DFT results

rev-vdW-DF2 run on ZrS₂ (R3̄m, #166), at 0.5 GPa finished: V/N = 22.7 Å³/atom
optB88-vdW run on Pt₃Pd₅ (R3̄m, #166) finished: V/N = 15.4 Å³/atom
MACE-MPA-0 (machine-learned potential) run on LaAgZn₂ (F4̄3m, #216) finished: V/N = 21.7 Å³/atom
r2SCAN run on Nb2Ir3 (Immm) finished: V/N = 15.6 Å³/atom
PBEsol run on Ta₂W₅ (R3̄m, #166) finished: V/N = 16.1 Å³/atom
TPSS run on MgNi₂In (P4/mmm, #123) finished: V/N = 14.4 Å³/atom
r2SCAN run on CaCd₂Zn₂Te₅ (R3m, #160) finished: V/N = 34.0 Å³/atom
HISS run on stannite Cu₂ZnGeTe₄ finished: V/N = 27.1 Å³/atom
HSE06 run on Rb₂HgSiSe₄ (I4̄2m, #121) finished: V/N = 30.3 Å³/atom
r2SCAN+D3(BJ) run on SiH₃Br (Cmc2₁, #36) finished: V/N = 17.2 Å³/atom
vdW-DF3-opt1 run on Pt₅SnP (P4/mmm, #123) finished: V/N = 15.9 Å³/atom
r2SCAN run on IrRh3In4 (Im-3m) finished: V/N = 16.5 Å³/atom
PBEsol run on Cu₂HgSnTeSe₃ (Cm, #8) finished: V/N = 25.4 Å³/atom
r2SCAN run on Al₃AsSb₂ (I4̄m2, #119), under biaxial strain of -3.6% in the (001) plane finished: V/N = 26.1 Å³/atom
r2SCAN run on KBeSb (P6̄m2, #187) finished: V/N = 27.9 Å³/atom
r2SCAN run on MgAgCl3 (P-31m), +1.2% biaxial strain in the (11-20) plane finished: V/N = 23.5 Å³/atom
r2SCAN run on Zr₄AlGe (I422, #97) finished: V/N = 20.5 Å³/atom
MS-PBEl run on RuRh₂In₂Ga (I4/mmm, #139) finished: V/N = 15.4 Å³/atom
HSE06 run on AgCuHgSnTe₄ (I4̄, #82), at 6 GPa finished: V/N = 28.9 Å³/atom
LAK run on Ta₂CrCu (Fm3̄m, #225) finished: V/N = 15.5 Å³/atom
PET-OMat-S (machine-learned potential) run on CSi3 (P-6m2), +2.25% biaxial strain in the (0001) plane finished: V/N = 15.3 Å³/atom
rMS-RPBEl run on Pb₂STe (R3̄m, #166) finished: V/N = 30.7 Å³/atom
PET-OMat-S (machine-learned potential) run on ZrGa₂Al₃ (P4̄m2, #115) finished: V/N = 18.3 Å³/atom
r2SCAN+SOC run on Mg₂AuIn (Fm3̄m, #225) finished: V/N = 19.5 Å³/atom
MACE-MPA-0 (machine-learned potential) run on Zr₂Ti₂Ru (R3̄m, #166) finished: V/N = 18.3 Å³/atom
HSE06 run on Hf4RuAlC2 (P-6m2) finished: V/N = 15.9 Å³/atom
r2SCAN run on Mo, under biaxial strain of -0.8% in the (110) plane finished: V/N = 15.5 Å³/atom [lab value: unstrained Mo (Im-3m): volume = 15.57 Å³/atom (diffraction)]
PBEsol run on Mg2RhAl2In (C2/m) finished: V/N = 17.9 Å³/atom
r2SCAN run on AgLi₄NBr₂ (R3̄m, #166) finished: V/N = 16.3 Å³/atom
PBEsol run on B₂PAs (I4̄2d, #122) finished: V/N = 12.5 Å³/atom
r2SCAN+D3(BJ) run on AgCuHgSnS₄ (I4̄, #82), under biaxial strain of +1.5% in the (100) plane finished: V/N = 22.7 Å³/atom
MACE-MPA-0+D3(BJ) (machine-learned potential) run on LaNbO₄ (I4₁/amd, #141) finished: V/N = 16.6 Å³/atom [lab value: LaNbO4 (C2/c): volume = 13.95 Å³/atom (diffraction)]